First-principles data

Within DFT-r2SCAN, ZrSiC2 (P3m1) is found to have a mass per unit volume of 4.467 g/cm³, an average distance from each atom to its closest neighbor of 1.990 Å, a unit-cell edge length a of 3.311 Å and an average nearest-neighbor distance at the 4-coordinate Zr site of 2.147 Å.
Within DFT-PBE, ZnTa2O6 (zinc tantalum oxide) (P42/mnm) is found to have an average electron effective mass of 0.96 m_0.
Within DFT-PBE, MnTi2SnO6 (manganese titanium tin oxide) (R3) (+1% biaxial strain in the (0001) plane) is found to have a magnetic moment of 0.5 μB per atom.
Measurements on CsBr (Pm-3m) find a band gap of 7.3 eV. CsCl-type CsBr (Pm-3m) was studied in PBE0, where its calculated E_g equals 6.6 eV.
When GeO2 (P42/mnm) is measured, the density is 6.239 g/cm³ (tetragonal, 298 K) and a = 4.396 Å (298 K, X-ray powder diffraction). Within DFT-PBE, rutile GeO2 (P42/mnm) is found to have a mass per unit volume of 5.933 g/cm³, an average distance from each atom to its closest neighbor of 1.900 Å, a unit-cell edge length a of 4.489 Å, a lattice parameter c of 2.906 Å and a smallest separation between any germanium atom and another atom of 1.900 Å.
PdCoSi4 (palladium cobalt silicide) (P4/mmm) (+2.25% biaxial strain in the (001) plane) was studied in PET-OMAD-S (machine-learned potential), where its strain energy per atom equals 6.278 meV per atom and its mean in-plane normal stress in the tension-positive convention equals 3.171 GPa.
A 2D sheet of SnS (tin sulfide) was studied in HSE06@PBE, where its CBM depth below vacuum equals 3.0 eV.
Within DFT-PBE, SrNi2As2 (I4/mmm) (+3% biaxial strain in the (001) plane, other dimensions held) is found to have an average distance from each atom to its closest neighbor of 2.606 Å, a minimum distance from Sr to its nearest neighbors of 3.404 Å and a d_max from Sr to its first coordination shell of 4.279 Å.
Measurements on Mo (Im-3m) find a volume of 15.59 Å³/atom (diffraction). Within r²SCAN+rVV10, Mo (I4/mmm) is found to have a V/N of 16 A^3/atom.
Within DFT-PBEsol, ScPb2TaO6 (Amm2) is found to have a calculated smallest valence-to-conduction band gap at the same k-point of 2.736 eV.
Within MACE-MPA-0 (machine-learned potential), NbSiC2 (P3m1) is found to have a V/N of 12 A^3/atom.
In experiments on unstrained InN (P63mc), a = 3.544 Å. In experiments on unstrained InN (hexagonal, P63mc), the density is 6.89 g/cm³. Within DFT (LDA), wurtzite InN (+1.6% biaxial strain in the (0001) plane) is found to have a unit-cell edge length a of 3.554 Å, a lattice parameter c of 5.579 Å, a mass per unit volume of 7.009 g/cm³, an average distance from each atom to its closest neighbor of 2.150 Å, a minimum distance from N to its nearest neighbors of 2.150 Å and a d_max from N to its first coordination shell of 2.150 Å.